{"formula": "At6Cs2Te", "sg": "I4/mmm", "xc": "OFR2", "remark": "doubtful: it includes the strain energy of another functional's geometry", "ΔE_f [eV/atom]": -0.96}
{"formula": "Au3GaSr", "sg": "P4/nmm", "xc": "SevenNet-0 (machine-learned potential)", "atomic volume [Å³ per atom]": 23.0}
{"formula": "Bi4As2Se3", "sg": "P-3m1", "xc": "LDA (VWN)", "remark": "doubtful: the gap is so narrow that the bands may be inverted", "m_e* [m₀]": 0.08}
{"formula": "C2HCl5", "sg": "Pnma", "case": "+2.4% strain applied along the [001] axis", "xc": "r2SCAN+D4", "m_e* [m₀]": 1.75}
{"formula": "CsCoC4O4", "sg": "I-4", "case": "-1.5% biaxial strain in the (001) plane, other dimensions held", "xc": "DD-r2SCANH", "calculated energy gap [eV]": 6.64}
{"formula": "B4NbTa", "sg": "Cmmm", "xc": "PBEsol", "speed of sound (longitudinal, polycrystalline) [km/s]": 7.835, "S-wave velocity of the polycrystalline material [km/s]": 4.688, "Debye temperature from elastic constants [K]": 740.8}
{"formula": "α-Pt2Si", "case": "(100)-plane biaxial strain: +3.6%", "xc": "r2SCAN", "atomic volume [Å³ per atom]": 15.8, "experiment": "unstrained Pt2Si (I4/mmm): volume 15.49 Å³/atom (diffraction)"}
{"formula": "MoNiRuW", "sg": "Pmm2", "case": "-1.6% strain applied along the [010] axis", "xc": "AM05", "DOS within ~0.2 eV of E_F [states/eV per atom]": 0.934, "Fermi-surface average of v_F [10⁵ m/s]": 3.400, "total energy per atom referenced to zero strain [meV per atom]": 4.465, "axial stress under uniaxial loading (tensile positive) [GPa]": -6.662}
{"formula": "wurtzstannite Cu2GeS4Zn", "case": "-1.6% strain applied along the [010] axis", "xc": "r2SCAN+rVV10", "calculated energy gap [eV]": 0.91, "experiment": "unstrained Cu2GeS4Zn (orthorhombic, Pmn21): band gap 2.1 eV"}
{"formula": "FeMn5", "sg": "Amm2", "xc": "HSE06", "calculated energy gap [eV]": 0.00}
{"formula": "Ca2ClN", "sg": "R-3m", "xc": "vdW-DF2", "remark": "doubtful", "hole effective mass (harmonic mean over directions) [m₀]": 2.574}
{"formula": "Cu4SnZn", "sg": "P-1", "xc": "r2SCAN", "ρ [g/cm³]": 8.867, "⟨d_NN⟩ [Å]": 2.550, "lattice parameter a [Å]": 3.323, "b [Å]": 4.659, "cell length c [Å]": 6.015, "average distance from the Sn site to its 12 nearest neighbors [Å]": 2.770}